Calculated properties

formula; symmetry; system; method; result; experiment
Pb4SnS5(110) slab; I4/m; 13.1 Å film; r2SCAN+rVV10; theoretical band-gap energy 1.28 eV; bulk Pb0.8Sn0.2S (alloy, Pnma): band gap = 1.22 eV (295 K, diffuse reflectance)
Ti3Ru2(110) slab; P4/mmm; 6.5 Å film; HSE12; theoretical band-gap energy 0.00 eV; -
Ba6IrO2; C2/m; Sr on the Ba site (next to 3 O), 1 in 18; rev-vdW-DF2; DOS near E_F (about ±0.4 eV) 0.608 states/eV per atom; -
WMoSSe2Te; P3m1; -; HSE06+D3(BJ); theoretical HOMO-LUMO gap 0.057 eV; -